Calculations on a neutral Y vacancy defect in YRu4Sn6 (space group I-42m, tetragonal) with r2SCAN with the RPA's correction yield a V_Y formation energy (RPA-corrected) of 4.58 eV. With RPBE, we obtain for the (110) surface of Cd2InSb5 (space group C2/m) (remark: perhaps lowered by a distortion) a surface formation energy of 0.09 J/m². Calculations on Sr2ZnAl (space group R3m) with r2SCAN yield a volume of 36.0 A^3/atom. Calculations on C15 SrIr2 (331) with r2SCAN yield a surface formation energy of 1.43 J/m². With r2SCAN, we obtain for the (11-20) surface of Fe2Co3Ga (space group P-3m1) an electron work function of 4.78 eV. With r2SCAN, we obtain for tribasic magnesium phosphate (space group R-3m, rhombohedral) a crystallographic density Dx of 3.44 g cm⁻³, an E_hull (compound itself excluded from the hull) of 94 meV atom⁻¹ and a cohesive energy per atom of 5.43 eV atom⁻¹. Experiment gives Mg3(PO4)2 (monoclinic, P21/c) a density of 2.74 g/cm³. With r2SCAN+rVV10, we obtain for Bi3InO6 (space group Ia-3, cubic) a formation energy of -1.37 eV atom⁻¹. Calculations on thorium digermanide (space group Cmmm, orthorhombic) with r2SCAN+rVV10 yield a bulk modulus B0 of 98 GPa. Calculations on Ba2GeSb4S10 (space group P4_2/mbc, tetragonal) with HSE06 yield a calculated minimum direct band gap of 1.85 eV and a calculated band gap with SOC of 1.84 eV. With r2SCAN, we obtain for Bi5S7 (space group C2/m, monoclinic) a volume of 26.4 A^3/atom. With r2SCAN+rVV10, we obtain for Hg19As10Br18 (space group P-1, triclinic) a volume of 28.2 A^3/atom. As measured, it has a volume of 27.90 Å³/atom (diffraction). With a learned potential, harmonic, on a structure that the potential relaxed and DFT didn't, we obtain for Sc4TeS2 (space group Cmcm, orthorhombic) a lowest zone-center optical phonon frequency (MLIP, imaginary shown as negative) of -77 cm-1, a highest Γ-point phonon frequency without LO-TO splitting (machine-learning potential) of 416 cm-1, a MLIP-predicted frequency of the softest cell-doubling mode (negative for an unstable mode) of -78 cm-1, a most negative phonon frequency (MLIP, 0 if no imaginary modes) of -78 cm-1 and a phonon ω_max (MLIP) of 417 cm-1. Calculations on NiAs-type niobium(II) sulfide (20-21) (space group P6_3/mmc, hexagonal) with r2SCAN+rVV10 yield a surface formation energy of 1.28 J/m². Calculations on LaMo5O8 (space group P2_1/c, monoclinic) with HSE06 (remark: the magnetic order is undecided) yield a highest magnetic moment on any atom of 0.55 μ_B, a Js of 0.00 T and a min(E_non-FM) − EFM of -1 meV per magnetic atom. With r2SCAN, we obtain for L21 Co2MnGe a bulk modulus B0 of 213 GPa. With DD-RSH-CAM, as a correction to r2SCAN+rVV10, we obtain for the (010) surface of Tl2SiS3 (space group P-1) an IP (DD-RSH-CAM) of 5.40 eV and an electron affinity χ calculated with DD-RSH-CAM of 2.54 eV.